| crystal | space group | case | functional | computed minimum vertical band gap [eV] | observed |
|---|---|---|---|---|---|
| Ge₂SSe | Pmn2₁ | +1.6% biaxial strain in the (010) plane | HSE06@PBE | 1.854 | unstrained Ge2SSe (alloy, Pnma): smallest direct gap = 1.38 eV (polarised absorption and photoreflectance) |
| ZnTe | Pnma | at 2 GPa | HSE | 2.360 | ZnTe (cubic, F-43m) at ambient pressure: band gap = 2.26 eV (300 K) |
| C₆H₁₀N₄O | P-1 | at 1 GPa | r2SCAN+D3(BJ) | 4.243 | - |
| C₁₆H₂₂O₈ | P-1 | - | HSE06+D3(BJ) | 3.969 | - |